Calculated properties

crystal & symmetry & case & method & result & experiment \\
\hline
triclinic Ba$_5$O$_9$H$_2$ & P1 & - & r2SCAN & theoretical density 5.41 g/cc; ΔE vs. competing phases 22 meV per atom; atomization energy per atom 4.63 eV atom⁻¹ & - \\
orthorhombic PdNa$_2$Sb$_2$ & Cmcm & - & HSEsol & calculated minimum direct band gap 0.79 eV; theoretical density 5.02 g/cc; ΔE vs. competing phases 32 meV per atom & - \\
half-Heusler HfPdSn & F-43m & - & r2SCAN with spin-orbit coupling & energy gap from the r2SCAN meta-GGA with spin-orbit interaction 0.47 eV & - \\
monoclinic InTl$_2$Cs$_3$ & C2/m & - & PBE & magnetization M 0.00 μB per atom & - \\
hexagonal Co$_3$LuB$_2$ & P6/mmm & NM calculation & r2SCAN & theoretical density 9.95 g/cc; atomization energy per atom 5.58 eV atom⁻¹; DOS at the Fermi level 0.51 per eV per atom & - \\
rhombohedral Eu$_2$O$_3$ & R$\bar{3}$c & - & the free ion's multiplets & theoretical free-ion effective moment per f ion at 300 K 3.1 Bohr magnetons & - \\
orthorhombic NiW$_2$B$_2$ & Immm & - & PBE & formation energy per atom -0.44 eV atom⁻¹ & - \\
triclinic ReFeF$_6$ & P$\bar{1}$ & - & r2SCAN+U & formation energy per atom -2.42 eV atom⁻¹ & - \\
tetragonal Sn$_3$Cu$_{10}$Pd$_5$ & I4mm & (001) face & RPBE & adsorption energy of atomic hydrogen at the GGA-RPBE level 0.42 eV & - \\
monoclinic NbYCa$_2$O$_6$ & P2$_1$/c & - & r2SCAN & theoretical density 4.55 g/cc; ΔE vs. competing phases 10 meV per atom; atomization energy per atom 6.57 eV atom⁻¹ & - \\
triclinic Be$_5$Ca$_4$B$_2$N$_8$ & P1 & NM calculation & PBE & formation energy per atom -1.05 eV atom⁻¹ & - \\
hexagonal Laves phase Be$_2$Mo & - & - & r2SCAN & cell volume per atom 10.4 Å^3/atom & - \\
orthorhombic CrSbTe & Pca2$_1$ & - & r2SCAN+rVV10 & cell volume per atom 24.3 Å^3/atom & - \\
rhombohedral CaAl$_2$O$_7$B$_2$ & R$\bar{3}$c & - & HSE06 & calculated minimum direct band gap 6.58 eV; theoretical density 2.41 g/cc; ΔE vs. competing phases 5 meV per atom & - \\
rock-salt RbCl & - & - & DD-r2SCANH with spin-orbit coupling & calculated VBM–CBM gap 8.67 eV & band gap = 8.2 eV (rocksalt, 80 K, direct, Γ15(3/2)-Γ1 interband threshold, optical absorption) \\
trigonal AlMgLaSi$_2$ & P3m1 & - & r2SCAN & magnetization M 0.00 μB per atom & - \\
tetragonal BeRh$_2$SrSi & I4mm & - & r2SCAN & formation energy per atom -0.76 eV atom⁻¹ & - \\
cubic PtNaSb & P2$_1$3 & - & r2SCAN & magnetization M 0.00 μB per atom & - \\
tetragonal AlCsF$_4$ & P4/mmm & - & r2SCAN & theoretical density 4.36 g/cc; ΔE vs. competing phases 10 meV per atom; atomization energy per atom 4.94 eV atom⁻¹ & - \\
monoclinic Al$_2$BAs$_3$ & Cc & - & HSEsol & magnetization M 0.00 μB per atom & - \\
orthorhombic VYBa$_2$O$_6$ & Cmc2$_1$ & - & r2SCAN & formation energy per atom -3.19 eV atom⁻¹ & - \\
cryolite-type YNa$_3$F$_6$ & - & - & r2SCAN & magnetization M 0.00 μB per atom & - \\
cubic PtZnK$_2$F$_6$ & Fm$\bar{3}$m & - & r2SCAN & magnetization M 0.00 μB per atom & - \\
tetragonal MnBaAsF & P4/nmm & - & r2SCAN+U & max. atomic moment 4.29 Bohr magnetons; magnetisation μ$_{0M}$ 0.00 T; energy by which FM order is favored over the best competing order -265.7 meV per magnetic atom & ordered moment = 3.65 μB (tetragonal ZrCuSiAs-type, for Mn, 4 K, neutron powder diffraction) \\